Task: estimate the HSE03 result for Ga substituting for In in Bi2Te3-type In2Te3 (R-3m) (1 in 14).
Answer: near-Fermi-level density of states (DOS, window half-width ≈ 0.4 eV) 0.265 states/eV per atom

Q: What does SevenNet-l3i5 (machine-learned potential) give for PtTe5 (P2/m)?
A: The K_0 is 24 GPa.

Task: estimate the SevenNet-0 (machine-learned potential) result for K2Pd3Se4 (Fmmm, no. 69) (remark: without LO-TO splitting).
Answer: highest phonon wavenumber at q = 0 (without LO–TO splitting) 214 cm^-1

Q: What does HSE06 give for Ta-site Ti in TaFeSi (Pnma, no. 62) (1 in 8)?
A: The ΔE_sub is -0.33 eV.

Task: estimate the vdW-DF-cx result for Ta-site Pd in M-YTaO4 (C2/c, no. 15) (1 in 4).
Answer: calculated widest band gap in the vicinity of the Fermi level 1.674 eV and calculated E_gap (HOMO-LUMO) 0.142 eV
Experiment gives undoped YTaO4 (C2/c) an optical gap of 5.0 eV (single crystal, absorption edge from Tauc plots of polarized transmittance).

Task: estimate the WC result for Mn-site Co in MnPd5S (P4/mmm, no. 123) (1 in 4).
Answer: near-Fermi-level density of states (DOS, window half-width ≈ 0.4 eV) 0.589 states/eV per atom, spin polarisation of the electronic states near the Fermi level -11.49 %, net magnetic moment of the simulation cell (spin only) 17.26 μ_B and highest spin moment of any atom 4.174 μ_B

Q: What does HSE06 give for a neutral vacancy on the Hf sublattice in HfTa2MoC4 (I-4m2, no. 119) (32-atom cell, from the pure elements) (remark: doubtful: it includes the strain energy of another functional's geometry)?
A: The ΔE_f is 4.93 eV.

Task: estimate the r2SCAN+rVV10 result for the (100) surface of Y4Al2O (I4/mmm) (9.1 Å film).
Answer: workfunction 3.06 eV

Q: What does r2SCAN+D3(BJ)-ATM give for an ultrathin sheet of TaTi2Sn2Se10 (C2/m, no. 12) (2 layers) (remark: doubtful: the cells may differ in a second way, such as a distortion that only some of them made, so their differences needn't come from the stated change)?
A: The near-Fermi-level density of states (DOS, window half-width ≈ 0.2 eV) is 0.302 states/eV per atom.

Q: What does HSE06 give for the (010) facet of AgZnGaS3 (Cm, no. 8) (9.5 Å film)?
A: The calculated band gap E_g is 2.89 eV.

Q: What does MACE-MPA-0 (machine-learned potential) give for Ti substituting for W in TaWMo3N5 (P3m1) (1 in 4)?
A: The ΔE_sub is -2.65 eV.

Task: estimate the PBEsol result for Ni2In3Bi (Fmm2, no. 42).
Answer: mean atomic volume 18.8 Å³/atom

Q: What does r2SCAN give for Ge-site In (site 7 of 10) in Ge5SiC (Imm2, no. 44) (10% In)?
A: The cell length a is 3.720 Å, the b is 3.727 Å, the lattice parameter c is 39.11 Å, the doped-site bond distance d_avg, averaged over the 4 nearest neighbours is 2.632 Å and the change in average atomic volume is 3.174 %.

Q: What does HSE06 give for a neutral Si vacancy (next to 1 Ge and 3 Sn) in Sn3Ge4Si5 (Cm) (24-atom cell, from the pure elements) (remark: doubtful: it includes the strain energy of another functional's geometry)?
A: The ΔE_f is 1.55 eV.

Q: What does r2SCAN+SOC give for a neutral vacancy on the Zn sublattice in SrAu2ZnSn (I-4m2, no. 119) (25-atom cell)?
A: The near-Fermi-level density of states (DOS, window half-width ≈ 0.4 eV) is 0.448 states/eV per atom.

Q: What does BEEF-vdW give for Sr3Au2In7 (C2/m, no. 12)?
A: The near-Fermi-level density of states (DOS, window half-width ≈ 0.4 eV) is 0.425 states/eV per atom.